C$_{2}$H$_{4}$N$_{2}$NiSe$_{4}$ (space group No. 14)
functional: r²SCAN+rVV10
remark: doubtful: it includes the strain energy of another functional's geometry
formation enthalpy: -0.03 eV atom⁻¹

Ta-Nb compound TaNb$_{10}$ (space group No. 12)
functional: PET-OMat-S (machine-learned potential)
formation enthalpy: 0.00 eV atom⁻¹

lapieite (CuNiSbS$_{3}$), +1% biaxial strain in the (001) plane
functional: SG4
calculated band gap: 0.31 eV

hafnium zirconium boride HfZrB (space group No. 11), P21/m order with 54% unlike pairs
functional: PET-OMAD-S (machine-learned potential)
ΔE relative to the P2/m configuration: 0.647 meV per atom

SbNiF$_{6}$ (space group No. 148), at 1.5 GPa
functional: BLYP+SOC
density of states within about 0.2 eV of the Fermi energy: 0.284 states/eV per atom
maximum local spin moment: 1.475 μB
largest orbital moment magnitude on any atom: 0.127 μB

ScGaInAlN$_{4}$ (space group No. 6)
functional: RPA@r²SCAN
formation enthalpy: -0.95 eV atom⁻¹

Ta$_{3}$Cr$_{3}$C$_{2}$N$_{4}$ (space group No. 156)
functional: HSE06 hybrid DFT
density of states within about 0.4 eV of the Fermi energy: 0.281 states/eV per atom
spin polarization ratio near the Fermi energy: 25.21 %
maximum local spin moment: 2.704 μB

FeSeO (space group No. 14), at 10 GPa
functional: HSE06 hybrid DFT
longest O–X distance (X = first-shell neighbor): 2.079 Å
relative volume change: -5.731 %

CrN (space group I4/mmm), -1% biaxial strain in the (110) plane
functional: r2SCAN meta-GGA
volume: 8.8 Å³ per atom
measured: unstrained CrN (Fm-3m): volume 8.92 Å³/atom (diffraction)

strontium aluminum titanium oxide SrAl$_{2}$TiO$_{6}$ (space group No. 155), on the lattice of SrAl2ZrO6
functional: mBJ
electron effective mass m*: 1.48 mₑ

Ni-Au-In compound Ni$_{7}$AuIn$_{4}$ (space group No. 187)
functional: DFT (PBEsol)
density of states within about 0.4 eV of the Fermi energy: 0.737 states/eV per atom

Ba6Se4S (space group C2/m)
functional: vdW-DF3-opt1
volume: 37.6 Å³ per atom